{"compound": "GeSnS2Se2", "system": "two-dimensional (2D) nanosheet, ε = +2.4% along the shortest lattice translation, zero transverse strain", "method": "r²SCAN", "electron affinity [eV]": 5.68}
{"compound": "monoclinic SnPb3Se3Te", "space_group": "#6", "method": "HSE06@PBE", "remark": "doubtful: the step to a band edge, which was taken from another method's bands, may not hold here", "computed smallest direct gap [eV]": 0.453}
{"compound": "rhombohedral BeZnS2", "space_group": "#160", "method": "GGA-PBEsol", "remark": "doubtful", "birefringence (extraordinary less ordinary index)": 0.035}
{"compound": "hexagonal TiCo6Ge6", "space_group": "#191", "method": "GGA-PBEsol", "net moment [μB per atom]": 0.00}
{"compound": "trigonal Pb4SSeTe2", "space_group": "#156", "method": "MACE-MPA-0 (machine-learned potential)", "lowest optical phonon at the zone centre (negative if imaginary) [cm⁻¹]": 13.35}
{"compound": "trigonal AuCu3Sn4", "space_group": "#164", "method": "PBEsol+D3(BJ)", "computed band gap [eV]": 0.00}
{"compound": "monoclinic ordered Mg0.5Zn0.5Se", "space_group": "#8", "method": "GGA-PBEsol", "lowest optical phonon at the zone centre (negative if imaginary) [cm⁻¹]": 48.86}
{"compound": "Hf4ZrTa5Si6", "space_group": "P3", "method": "LDA", "remark": "doubtful: it includes the strain energy of another functional's geometry", "energy of formation [eV per atom]": -0.64}
{"compound": "trigonal Te", "system": "-0.75% (10-10) biaxial strain", "method": "PET-OMAD-S (machine-learned potential)", "volume [Å³ per atom]": 31.6, "lab value": "unstrained Te (P3121): volume = 33.99 Å³/atom (diffraction)"}
{"compound": "orthorhombic SnGe2SiO8", "space_group": "#65", "system": "-1.5% axial strain in the [100] direction", "method": "GGA-PBEsol", "volume [Å³ per atom]": 9.6}
{"compound": "cubic Cs2VPbCl6", "space_group": "#225", "method": "revPBE", "volume [Å³ per atom]": 32.1}
{"compound": "monoclinic Eu2FeO3", "space_group": "#15", "method": "PBE+U", "volume [Å³ per atom]": 15.7}
{"compound": "C15 Au2Na", "system": "-1.5% axial strain in the [110] direction", "method": "GGA-PBE", "density [g/cm³]": 11.14, "mean distance to the nearest neighbour [Å]": 2.943, "shortest distance from Na to its first shell of neighbours [Å]": 3.257, "longest distance from Na to its first shell of neighbours [Å]": 3.447, "mean transverse strain [%]": 0.468}
{"compound": "rhombohedral Mg4Zn3O7", "space_group": "#160", "method": "GGA-PBEsol", "energy of formation [eV per atom]": -2.21}
{"compound": "tetragonal Pb2HfSnO6", "space_group": "#123", "method": "GGA-PBEsol", "computed band gap [eV]": 2.40}
{"compound": "hexagonal Ta5N6", "space_group": "#193", "method": "LDA", "computed band gap [eV]": 0.00}
{"compound": "SnSSe", "system": "two-dimensional (2D) nanosheet, under an in-plane biaxial strain of +1.2%", "method": "GGA-PBEsol", "energy relative to the unstrained cell [meV/atom]": 2.905, "mean in-plane stress, positive in tension [N/m]": 0.976}
{"compound": "hexagonal NbWSe4", "space_group": "#187", "method": "PBE+D3(BJ)", "density [g/cm³]": 8.008, "mean distance to the nearest neighbour [Å]": 2.564, "lattice constant a [Å]": 3.349, "lattice constant c [Å]": 12.65, "mean distance from the Nb site to its 6 nearest neighbours [Å]": 2.580}
{"compound": "monoclinic Ga2Al2PAs3", "space_group": "#8", "system": "+1% axial strain in the [100] direction", "method": "HSE06@PBE", "computed band gap [eV]": 1.83}
{"compound": "rhombohedral Tl2GeCl3I3", "space_group": "#160", "system": "+3% (0001) biaxial strain", "method": "rev-vdW-DF2", "volume [Å³ per atom]": 33.9}
{"compound": "hexagonal TaW4N5", "space_group": "#187", "method": "MS2", "density of states within about 0.2 eV of the Fermi level [states/eV per atom]": 0.442}
{"compound": "R-Nb2O5", "method": "GW (G₀W₀@PBE)", "computed smallest direct gap [eV]": 4.367, "lab value": "Nb2O5 (orthorhombic, Pbam): band gap = 3.5 eV"}
{"compound": "rhombohedral Li2TaNbO6", "space_group": "#146", "system": "under 10 GPa pressure", "method": "HSE06@PBE", "computed smallest direct gap [eV]": 5.965}
{"compound": "L12 FeNi3", "space_group": "Pm-3m", "method": "GGA-PBEsol", "density of states at the Fermi level [states/eV per atom]": 0.765, "mean Fermi velocity [10⁵ m/s]": 2.818, "spin polarisation near the Fermi level [%]": -59.36, "largest spin moment on one atom [μB]": 2.828, "lab value": "ordered moment = 2.99 μB (Cu3Au type, for Fe, ordered state)"}
{"compound": "cubic Mg2CeLa", "space_group": "#225", "system": "+0.5% (001) biaxial strain", "method": "GGA-PBEsol", "mean Fermi velocity [10⁵ m/s]": 1.122, "largest spin moment on one atom [μB]": 0.794, "energy relative to the unstrained cell [meV/atom]": 0.167, "mean in-plane stress, positive in tension [GPa]": 0.191}
{"compound": "MgCdCu2O4", "space_group": "P4mm", "method": "rev-vdW-DF2", "volume [Å³ per atom]": 13.3}
{"compound": "WMoS2Se2", "space_group": "P3m1", "system": "at 1.5 GPa", "method": "PBE+D3(BJ)", "mean electron mass [electron masses]": 0.51}
{"compound": "PtPdNi2Ge4", "space_group": "Pm", "system": "-1.2% biaxial strain in the (001) plane", "method": "GGA-PBEsol", "longest distance from Ge to its first shell of neighbours [Å]": 2.865, "strain normal to the (001) plane [%]": 1.337}
{"compound": "K2NiF4-type Ca2SiO4", "space_group": "I4/mmm", "system": "-1% biaxial strain in the (110) plane", "method": "LDA", "mean electron mass [electron masses]": 0.60}
{"compound": "tetragonal Ba3Sn2", "space_group": "#96", "system": "-0.5% axial strain in the [001] direction", "method": "GGA-PBEsol", "energy relative to the unstrained cell [meV/atom]": 0.183, "uniaxial stress, positive in tension [GPa]": -0.253}
{"compound": "trigonal ordered Ga0.5Al0.5N", "space_group": "#156", "system": "-0.8% (10-10) biaxial strain", "method": "GLLB-SC", "computed band gap [eV]": 4.24}
{"compound": "MgAg2In", "space_group": "Fm-3m", "system": "-4.5% uniaxial strain along [111]", "method": "GGA-PBEsol", "uniaxial stress, positive in tension [GPa]": -8.201}